First-principles data

Na2LiAgAu2Se3 (C2/m); r²SCANh; formation enthalpy -0.73 eV per atom
ScTaIr2Sb2 (I-42d); r²SCAN with the gap of HSE06, with independent particles; film extinction coefficient at 365 nm 2.62; n_film(365 nm) 4.84
RbBa₄Zr₄N₈F (P4/nmm, tetragonal); HSE06; calculated bandgap energy 0.48 eV
In₅SnIrSi₂O₈S (I4, tetragonal); r²SCANh (remark: without LO-TO splitting); top zone-centre optical mode 893 cm⁻¹
TaMoN (P4/nmm, tetragonal), gap: HSE06, wavelength: 365, period: 100, width: 30, height: 150; an index that was given by hand (remark: with an index that was given by hand); wire-grid polarizer transmittance at 365 nm 58 %; n_film(365 nm) 4.01; film extinction coefficient at 365 nm 2.44
rocksalt ytterbium monoxide; r²SCAN; formation enthalpy -3.18 eV per atom
tetragonal zinc orthotitanate; B3LYP; low-frequency dielectric constant 24.9; vs experiment: Zn2TiO4 (alloy, Fd-3m): static permittivity 20 (dielectric resonator)
MgGeN₂ (magnesium germanium nitride) (I-42d, tetragonal), temperature: 300; HSE06; BTE-predicted c-direction phonon thermal conductivity κ_ph at 300 K in HSE06 72.52 W m-1 K-1
LaBi₂Te₄I (10-13) (P3m1, trigonal); r²SCAN+rVV10; surface energy 0.37 J/m^2
Co₃Be₃SiB₂ (10-10) (P-62m, hexagonal), treated as non-magnetic; PBEsol; surface energy 1.80 J/m^2
Si₃As₁₁ (Pm, monoclinic), gap: HSE06, wavelength: 589, thickness: 500; r²SCAN with independent particles and HSE06's gap, where absorption reaches 1 per μm (remark: by direct transitions alone, 0.22 eV above the indirect gap); photon energy at which the absorption coefficient reaches 1 μm⁻¹ 1.14 eV
Sc4AlO3 (P63/mmc); r²SCAN; average interband ε_2 from 800 to 2500 nm 48.6; ⟨σ_abs⟩/V over the 700–1350 nm band for a small sphere in H₂O 3.8 μm² per μm³; ⟨σ_abs⟩/V over the 400–700 nm band for a small sphere in H₂O 37.9 μm² per μm³
CdSnP₂ (cadmium tin phosphide) (I-42d, tetragonal), temperature: 300; Boltzmann equation in PET-MAD, on a structure that the potential relaxed and DFT didn't; off-diagonal fraction κ_OD/κ_L at 300 K (phonon Boltzmann transport, MLFF) 0.60 %; 4-phonon scattering normalised by total scattering for heat-transporting modes at 300 K (phonon Boltzmann equation, MLFF) 16.5 %; mean free path above which phonons carry half of the heat at 300 K (Boltzmann transport, machine-learned potential) 346.0 nm; phonon thermal conductivity along a at 300 K from the BTE with MLIP force constants 17.59 W m-1 K-1; BTE-calculated LTC along the b axis at 300 K using a machine-learning force field (MLFF) 17.59 W m-1 K-1; c-axis phonon thermal conductivity κ_ph at T = 300 K (Boltzmann transport equation, MLFF) 18.08 W m-1 K-1; vs experiment: thermal conductivity 14 W/(m K) (chalcopyrite, 300 K)
Ba₂CuO₃ (Cmcm, orthorhombic); r²SCAN+U; atomic volume 17.1 Å^3/atom
CsBaSb (P4/nmm, tetragonal); r²SCAN; bulk modulus B 13 GPa
La₂NiOs₃ (R-3m, rhombohedral); r²SCAN; fully quasi-harmonic mean linear thermal expansivity at T = 300 K computed with r2SCAN 9.4 ppm/K; percentage of the positive CTE contribution offset by negative-Grüneisen modes at 300 K (r2SCAN) 1 %; r2SCAN mismatch in average coefficient of linear thermal expansion over 300–1000 K against a target of 8 × 10⁻⁶/K 1.1 ppm/K
chalcopyrite TlAgTe₂ (100); r²SCAN+rVV10; surface energy 0.34 J/m^2
(SF₃)(BF₄) (trifluorosulfonium tetrafluoroborate) (R3, rhombohedral), (10-17) slab; r²SCAN+rVV10; surface energy 0.12 J/m^2
YZr₂Co₂NiSb₃ (P3m1, trigonal); r²SCAN; formation enthalpy -0.82 eV per atom
MgAl₂SiP₄ (Cm, monoclinic); r²SCAN (remark: without LO-TO splitting); top zone-centre optical mode 487 cm⁻¹
Na₂ZnSn₄Ge (Cc, monoclinic); HSE06; calculated smallest valence-to-conduction band separation at the same k-point 0.98 eV
ScZr₂TaO₈ (P-1, triclinic); r²SCAN; shear modulus G 113 GPa; elastic modulus 290 GPa
Cd₃(AsO₄)₂ (cadmium arsenate) (P2₁/c, monoclinic); r²SCAN; shear modulus G 28 GPa; elastic modulus 74 GPa
NaGa4SiP3 (Cm); r²SCAN; mass per unit volume 3.88 g/cm^3; energy above the lowest-energy combination of other phases 71 meV/atom; cohesive energy E_c 3.37 eV per atom; N(E_F) 0.08 per eV per atom